DFT results

| Formula | Space group | Method | Lattice parameter a [Å] | Unit-cell edge length c [Å] | experimental value |
|---|---|---|---|---|---|
| cotunnite-type strontium dihydride | Pnma | PBEsol | 6.245 | 7.192 | a = 6.361, b = 3.857, c = 7.303 Å (293 K, diffraction, on the paper's own axes) |